With r2SCAN, we obtain for hexagonal LaRh3Ge2 (P6/mmm) an unscreened Drude ħω_p of 4.51 eV, a smallest eigenvalue of the unscreened plasma frequency tensor of 2.69 eV, a lowest plasmon energy of 14.24 eV, a solar absorptance of an opaque sample of 41 %, a light transmittance τ_v of a 10 nm layer of 27 % and a bandwidth of hyperbolic dispersion of 0.00 eV.
With r2SCAN, we obtain for monoclinic Ca2Cu2Si (C2/c) a mean Bader basin volume V_Bader of Ca of 14.3 Å3, a mean Bader basin volume V_Bader of Cu of 20.8 Å3 and a mean Bader basin volume V_Bader of Si of 27.4 Å3.
Calculations on hexagonal ZrRhGe (P-62m) with r2SCAN yield an unscreened Drude ħω_p of 2.70 eV, a smallest eigenvalue of the unscreened plasma frequency tensor of 2.30 eV, a lowest plasmon energy of 18.59 eV, a solar absorptance of an opaque sample of 48 %, a light transmittance τ_v of a 10 nm layer of 21 % and a bandwidth of hyperbolic dispersion of 0.00 eV.
Calculations on Rh2AuBi2 (P4/mbm) with r2SCAN yield a CIELAB lightness of 76, a CIELAB a* (+ red, − green) of 2, a yellowness (b*) of -2 and a C* of 3.
With r2SCAN, we obtain for orthorhombic Ca2SnO4 (Pbam) an elastic modulus c11 of 260 GPa, an elastic modulus c12 of 90.0 GPa, an elastic modulus c13 of 60.7 GPa, an elastic modulus c22 of 185 GPa, an elastic modulus c23 of 92.9 GPa and an elastic modulus c33 of 266 GPa.
Calculations on orthorhombic SmP3O9 (C222_1) with r2SCAN yield a hole mass along the b-axis of 1.8 m_e and a hole effective mass along a of 3.1 m_e.
Calculations on tetragonal Y2NbPt9 (P4/mmm) with r2SCAN yield a DOS(E_F) (with SOC) of 0.31 per eV per atom and a cohesive energy with SOC of 5.99 eV/atom.
With r2SCAN+rVV10 shifted to the HSE06 gap, we obtain for monoclinic BaGa4Se7 (Pc) a n_∞ of 2.53, a high-frequency dielectric constant of 6.41, an index of refraction at 589 nm of 2.71, a birefringence in the long-wavelength limit of 0.060, a birefringence (λ = 589 nm) of 0.083 and a threshold energy for direct absorption of 1 per micrometer of 2.79 eV. As measured, BaGa4Se7 (Pc) has a refractive index of 2.5641 (at 1045 nm, greatest principal value).